* alpha-Sn (space group Fd-3m), at 4 GPa: r2SCAN (remark: doubtful: the gap is so narrow that the bands may be crossed or inverted) calculated direct band gap 0.095 eV [experiment: Sn (α (gray tin), Fd-3m) at ambient pressure: band gap = 0.0 eV (zero-gap)]
* rutile WO2 (space group P4_2/mnm, #136): PBEsol cell volume per atom 11.0 Å^3/atom [experiment: WO2 (P21/c): volume = 11.09 Å³/atom (diffraction)]
* LiAg2Al (space group P4/mmm, #123), 33% unlike-species pairs, P4/mmm ordering: TPSS (remark: doubtful: it includes the strain energy of another functional's geometry) energy per atom referenced to the Fm-3m atomic arrangement 69.95 meV per atom
* wurtzite InP: PBEsol elastic stiffness c13 36.63 GPa, elastic stiffness c33 130.1 GPa, elastic stiffness c44 26.43 GPa, polycrystalline Poisson's ratio ν (Hill average) 0.294, estimated Vickers hardness (empirical correlation) 4.818 GPa, isotropic aggregate V_P 4.785 km s⁻¹ [experiment: InP (F-43m): Poisson's ratio = 0.36, Knoop hardness = 4.51 GPa, longitudinal speed of sound = 4.99 km/s]